First-principles data

thortveitite-type indium disilicate, Al replacing Si (Al_{Si}) by r2SCAN with HSE06 band edges (remark: further charges may be stable) => luminescence band width at 300 K for capture of an electron by the defect with charge 0 0.69 eV
monoclinic RuPS (P2_1/c, no. 14), neutral missing S atom (v_{S}), sulfur chemical potential at its upper limit by r²SCAN => total magnetic moment change ΔM 0.0 μ_B
orthorhombic Al7Fe2MgLa (Pbam, no. 55), (010) slab, top layer Al, then LaAl2 by r²SCAN => vacuum work function 4.1 eV
hexagonal In3Y5 (P6_3/mcm, no. 193), (0001) slab, top layer Y3In3, then 2 Y and, on the other side, top layer 2 Y, then Y3In3 by r²SCAN => average surface energy 1.02 J/m^2, mean surface stress (f_xx + f_yy)/2 (tension positive) 0.1 N/m
cubic ordered Cd0.125Zn0.875Se (F-43m, no. 216), native Se interstitial (Se_{i}) by r2SCAN with HSE06 band edges => trap level E_t − E_v (+/0) 0.41 eV, trap depth E_c − E_t (+/0) 1.81 eV
TlSe-type In0.5Ga0.5Te, neutral missing Te atom (v_{Te}), tellurium chemical potential at its upper limit by r2SCAN+rVV10 (remark: Another defect let the crystal relax to a form that is 18 meV per atom lower, so the crystal is unstable at 0 K, and these numbers are for the undistorted form) => energy of formation 2.1 eV
orthorhombic magnesium orthosilicate (Cmc2_1, no. 36), P replacing Si (P_{Si}) by r2SCAN with HSE06 band edges => emission linewidth at 300 K for hole capture by the -1 charge state 0.91 eV
orthorhombic AlLiK2P2 (Ibam, no. 72), Co replacing Li (Co_{Li}), under the most favorable growth conditions for the defect by r2SCAN with HSE06 band edges (remark: further charges may be stable) => defect formation energy at mid-gap 1.09 eV
Sr7Hf(BO3)6 (R-3), (31-42) surface, ending in 2 O over O and BO by r²SCAN => occupied surface-state level above the bulk VBM 1.28 eV, depth of empty surface states below the conduction band minimum 0.63 eV, direction-averaged surface stress (tensile positive) 0.6 N/m
monoclinic Zn2CdS3 (Cc, no. 9), H interstitial (H_{i}) by HSE => trap level E_t − E_v (+/−) 2.12 eV, trap depth E_c − E_t (+/−) 0.70 eV
cubic beryllium carbide (Fm-3m, no. 225), native C interstitial (C_{i}) by HSE => trap level E_t − E_v (−/2−) 1.89 eV, trap depth E_c − E_t (−/2−) 0.02 eV
zinc-blende gallium(III) arsenide (F-43m, no. 216), complex formed by a missing As atom and N replacing As (v_{As}–N_{As}) by r²SCAN (remark: N_As–v_As can rearrange into a lower defect; v_As can rearrange into a lower defect) => association energy for (N_{As}-v_{As})^{3+} formed from N_{As}^{0} + v_{As}^{3+} (> 0 is attractive) 0.18 eV, association energy for (N_{As}-v_{As})^{+} formed from N_{As}^{0} + v_{As}^{+} (> 0 is attractive) 0.16 eV, association energy for (N_{As}-v_{As})^{-} formed from N_{As}^{0} + v_{As}^{-} (> 0 is attractive) 0.21 eV
monoclinic silver tetrachloroaurate (C2/c, no. 15), (112) slab, top layer Cl, then Cl by r2SCAN+rVV10 => E_surf 0.3 J/m^2
monoclinic FeP3O11 (C2/c, no. 15) by r2SCAN+U => average volume per atom 13 Å3/atom
ZnTe (F-43m), N on Te's site next to interstitial H by HSE => total magnetic moment in charge state 0 0 μ_B
monoclinic CaSb10O10S6 (C2/c, no. 15), (10-1) slab, top layer Sb, then S by r²SCAN => E_surf 0.3 J/m^2
GexTi1−xO2 (x = 0.238) (P4_2/mnm, no. 136), random alloy by HSE => calculated energy band gap 3.4 eV
Ag2GeS3 (Cmc21), P on S's site, site 4a at 0 0.36 0.83, in the growth that favours it most by r2SCAN with HSE06 band edges (remark: further charges may be stable) => energy of formation for net charge +1 with the electron chemical potential at the VBM 0.94 eV, energy of formation for net charge -1 with the electron chemical potential at the VBM 1.32 eV
wurtzite magnesium telluride (P6_3mc, no. 186) by r2SCAN+rVV10 => average volume per atom 33 Å3/atom [expt.: volume 33.00 Å³/atom (diffraction)]
Pd2AuBi (Fm-3m), (100) surface, ending in half a plane of Pd over AuBi by r²SCAN => E_surf 1.1 J/m^2
half-Heusler PdScSb, self-trapped electron by r²SCAN (remark: no self-trapped carrier was found) => self-trapping energy 0.00 eV
monoclinic Nb2P4O15 (P2_1, no. 4) by r²SCAN => shortest P–O distance 1.47 Å, shortest Nb–O distance 1.69 Å
monoclinic Se2S (C2, no. 5), Cl replacing S (Cl_{S}), under the most favorable growth conditions for the defect by r2SCAN+rVV10 with HSE06 band edges => energy of formation for net charge +1 with the electron chemical potential at the VBM 0.83 eV, energy of formation for net charge 0 with the electron chemical potential at the VBM 1.33 eV, energy of formation for net charge -1 with the electron chemical potential at the VBM 2.51 eV
Ba2CaOsO6 (Fm-3m), (110) surface, ending in 2 O over Ba2CaOsO2 by r²SCAN => vacuum work function 3.6 eV